Computed values

## ordered W0.75Mo0.25S2 (P-6m2, no. 187)
hybrid DFT (HSE06) results
calculated band gap: 1.38 eV
experiment: W0.75Mo0.25S2 (alloy, P63/mmc): optical gap = 1.9 eV (1 layer, reflectance contrast at room temperature)

## Si2CGe (P3m1, no. 156), under biaxial strain of +1.6% in the (11-20) plane
DFT (r2SCAN) results
average DOS within approximately ±0.2 eV of the Fermi level: 0.158 states/eV per atom

## Ba2YNbO6 (Fm-3m), -4.5% uniaxial strain along [111], other dimensions held
MACE-MPA-0 (machine-learned potential) results
remark: without LO-TO splitting
highest phonon wavenumber at q = 0 (without LO–TO splitting): 822 1/cm
experiment: unstrained Ba2YNbO6 (Fm-3m): highest zone-centre phonon = 806 cm⁻¹ (powder, Raman)

## ordered AgCl0.25I0.75 (P3m1, no. 156), ε_[11-20] = -1%, uniaxial
PET-MAD-S 1.6+D3(BJ) (machine-learned potential) results
average volume per atom: 30.0 Å³/atom

## Na2CuSi2O6 (P21/c)
SevenNet-0 (machine-learned potential) results
lowest optical phonon frequency at Γ (imaginary shown as negative): 67.16 1/cm

## CsCl-type CsBr (Pm-3m, no. 221)
PBE0 results
calculated direct gap E_g,dir: 6.544 eV
experiment: band gap = 7.3 eV

## NbWSSe3 (P3m1, no. 156)
GFN1-xTB (tight binding) results
average volume per atom: 17.8 Å³/atom

## 1T-NbTe2 (P-3m1, no. 164), under biaxial strain of -1.5% in the (0001) plane
PBE+D3(BJ) results
relative change in the (0001) interplanar spacing: 1.419 %

## RbSbF6 (R-3, no. 148)
DFT-PBEsol results
remark: doubtful
lattice parameter c: 7.738 Å
experiment: c = 7.861 Å (single crystal, single-crystal X-ray diffraction)

## ordered Ge0.375Si0.625 (Amm2, no. 38), under biaxial strain of -2% in the (100) plane
SevenNet-0 (machine-learned potential) results
remark: without LO-TO splitting
highest phonon wavenumber at q = 0 (without LO–TO splitting): 395 1/cm

## CeOS (F-43m, no. 216)
DFT-PBEsol results
remark: doubtful
m_e*: 3.31 m_e

## ordered Al0.25In0.75N (Pm-3m, no. 221)
SevenNet-l3i5 (machine-learned potential) results
bulk modulus B_0: 187 GPa

## KScNb2O6 (P4/mmm, no. 123), P = 5 GPa
DFT-PBE results
average DOS within approximately ±0.2 eV of the Fermi level: 0.492 states/eV per atom

## ordered NbMo0.5W0.5S4, isolated sheet, -1% in-plane biaxial strain
DFT (LDA) results
remark: doubtful: the gap is so narrow that the bands may be crossed or inverted
calculated band gap: 0.07 eV

## perovskite MgGeO3 (Pnma), -3% uniaxial strain along [001]
HSE06@PBE results
calculated band gap: 4.86 eV
experiment: unstrained MgGeO3 (Pbca): optical gap = 5.68 eV (polycrystal, 295 K, diffuse reflectance)

## Mn3Al4O6F6 (I-43m)
PBE+U results
lattice parameter a: 8.408 Å

## Co3Pt2Ni3 (P-4m2), -0.8% biaxial strain in the (001) plane
rSCAN results
average DOS within approximately ±0.2 eV of the Fermi level: 0.775 states/eV per atom
spin polarization near the Fermi level: -60.47 %
highest spin moment of any atom: 2.089 Bohr magnetons

## BaPbHf2O6 (Pmm2, no. 25)
PBEsol+U results
remark: doubtful
m_h* (harmonic average over directions): 1.560 m_e

## CuBrCl, isolated sheet
PBE+U results
calculated band gap: 1.00 eV

## WRh (Pm-3m)
PET-OMat-S (machine-learned potential) results
average volume per atom: 15.4 Å³/atom

## TiTaN2 (P3m1, no. 156), under biaxial strain of +1.6% in the (0001) plane
DFT (r2SCAN) results
calculated band gap: 0.00 eV

## Au3PTe4 (I-42m, no. 121)
DFT-PBEsol results
formation energy per atom: 0.09 eV per atom

## Mo6PtAl (Pm-3, no. 200)
DFT-PBE results
average DOS within approximately ±0.2 eV of the Fermi level: 0.517 states/eV per atom

## HfZrMo4 (F-43m), at 15 GPa
r²SCAN+D3(BJ)-ATM+SOC results
calculated band gap: 0.00 eV